Calculated properties

PBEsol run on Hf₅ZrC₃N₃ (P3m1), Mo_Hf (site 3 of 5), 1 in 15 finished: substitutional energy = 2.03 eV
PBEsol run on M-type LuTaO₄ (C2/c) finished: atomic volume = 11.8 Å³ per atom [expt.: LuTaO4 (P2/c): volume = 11.92 Å³/atom (diffraction)]